Simulation summary

Task: estimate the r2SCAN meta-GGA result for Pt3Zr(SO4)4 [P1].
Answer: net magnetic moment μ 0.00 μ_B/atom

Task: estimate the r2SCAN meta-GGA result for the point defect Ni_{i} in Zr3TiN4 [R-3m].
Answer: Ni–host binding energy for a single guest atom -4.13 eV, effective volume of one added nickel atom 15.4 Å3 and Δμ_tot of the cell upon incorporation of a single Ni atom 0.00 μB

Task: estimate the DD-RSH-CAM with spin-orbit coupling result for Cd2SeS [Pna21].
Answer: theoretical band gap 2.32 eV

Task: estimate the r2SCAN meta-GGA result for La2InSb [Cmcm].
Answer: compression modulus 50 GPa

Task: estimate the r2SCAN meta-GGA result for YScZn [P4/nmm].
Answer: max. atomic moment 0.34 μB, magnetization 0.07 T, modulus of the electron spin polarization P(EF) 7 % and E(lowest non-FM order) − E(FM) 6 meV per magnetic atom

Q: What does HSE06 hybrid DFT give for LiLa4AlO8 [Cmmm]?
A: The theoretical band gap is 3.71 eV.

Q: What does r2SCAN meta-GGA give for Ge5Te6 [R-3m]?
A: The formation energy per atom is -0.02 eV/atom.

Q: What does HSE06 hybrid DFT give for AgIn2AsTe2 [I-4m2]?
A: The theoretical band gap is 0.47 eV.

Q: What does r2SCAN+rVV10 give for rhombohedral antimony (nonmagnetic calculation)?
A: The density is 6.59 g/cm^3, the E_coh is 2.80 eV/atom and the density of states at the Fermi level is 0.074 per eV per atom.
Experimentally, Sb (R-3m) has a cohesive energy of 264 kJ/mol (0 K). Experimentally, Sb (trigonal, R-3m) has a density of 6.691 g/cm³ (single crystal, 298 K).

Q: What does r2SCAN+rVV10 give for the (031) La2Sc3Ga4 surface [P21/c]?
A: The work function is 3.44 eV.

Q: What does r2SCAN meta-GGA give for sodium gadolinium sulfide (NaGdS2) [R-3m]?
A: The compression modulus is 48 GPa.

Task: estimate the r2SCAN meta-GGA result for ThSc2Mg [Fm-3m].
Answer: formation energy per atom 0.15 eV/atom

Q: What does r2SCAN meta-GGA give for CePdGa6 [P4/mmm]?
A: The density is 7.37 g/cm^3, the decomposition energy (negative if stable) is -19 meV per atom, the E_coh is 3.69 eV/atom and the density of states at the Fermi level is 0.33 per eV per atom.

Q: What does r2SCAN meta-GGA give for interstitial He in Ca2PdIn8 [P4/mmm]?
A: The He–host binding energy for a single guest atom is -0.70 eV, the effective volume of one added helium atom is 5.0 Å3 and the Δμ_tot of the cell upon incorporation of a single He atom is 0.00 μB.

Task: estimate the r2SCAN meta-GGA result for a neutral Al vacancy in Sr3Al3Ge2SbO14 [P321] (Al-rich).
Answer: formation enthalpy 12.68 eV

Q: What does r2SCAN+rVV10 give for K2CdGeS4 [I-42m]?
A: The density is 3.40 g/cm^3, the decomposition energy (negative if stable) is -5 meV per atom and the E_coh is 3.48 eV/atom.

Task: estimate the r2SCAN meta-GGA result for HoPdSn [Pnma].
Answer: volume 21.7 Å3/atom
In the lab, it shows a volume of 21.37 Å³/atom (diffraction).

Task: estimate the r2SCAN+rVV10 result for the (100) rock-salt lead telluride surface (atoms: as cut).
Answer: semilocal ionisation potential IP = E_vac − EV 4.66 eV and semilocal electron affinity χ = E_vac − EC 3.65 eV
As measured, PbTe (Fm-3m) has an ionisation energy of 5 eV (photoemission threshold) and an electron affinity of 4.6 eV.

Task: estimate the r2SCAN meta-GGA result for Ta2VOs [Fm-3m].
Answer: density 15.95 g/cm^3, decomposition energy (negative if stable) 9 meV per atom, E_coh 7.56 eV/atom and density of states at the Fermi level 0.45 per eV per atom

Q: What does r2SCAN meta-GGA give for the (103) MgCdGe2P4 surface [I-4]?
A: The surface formation energy is 0.84 J m-2.

Q: What does r2SCAN meta-GGA give for Mg4Ag5Cd [P4/mmm]?
A: The adsorption energy of H2O calculated with the r²SCAN functional is -0.66 eV, the adsorption energy of NH3 calculated with the r²SCAN functional is -0.86 eV and the adsorption energy of H2O relative to that of NH3 at the r²SCAN level is 0.199 eV.

Task: estimate the HSE06 hybrid DFT result for Cs3KEu4Mo8O32 [P1].
Answer: theoretical band gap 3.18 eV

Task: estimate the r2SCAN+D4 result for the (001) surface of TaRhTe4 [Pmn21].
Answer: surface formation energy 0.16 J m-2

Q: What does r2SCAN meta-GGA give for NaSc3S4 [R-3m]?
A: The compression modulus is 74 GPa.

Task: estimate the r2SCAN+rVV10 result for C12F12 [P63/m].
Answer: shear modulus of elasticity 8 GPa and Young's modulus E 21 GPa

Task: estimate the r2SCAN meta-GGA result for the (101) TiFe5 surface [Cmmm].
Answer: work function 3.74 eV

Q: What does r2SCAN meta-GGA give for Zn4TeS3 [P-43m]?
A: The compression modulus is 69 GPa.

Q: What does r2SCAN meta-GGA give for Nb5InC2 [Immm]?
A: The volume is 15.2 Å3/atom.

Q: What does HSE06 hybrid DFT give for sulvanite Cu3NbTe4 [P-43m]?
A: The theoretical band gap is 1.57 eV.

Q: What does r2SCAN meta-GGA give for Li3Pd3Be2 [P4mm]?
A: The formation energy per atom is -0.38 eV/atom.

Task: estimate the r2SCAN+U result for Gd3CuO6 [Cmc21] (remark: the magnetic order is undecided).
Answer: max. atomic moment 6.86 μB, magnetization 1.61 T and E(lowest non-FM order) − E(FM) -25 meV per magnetic atom

Q: What does r2SCAN meta-GGA give for Lu8Y7MoO18(O2)7 [Cm]?
A: The net magnetic moment μ is 0.06 μ_B/atom.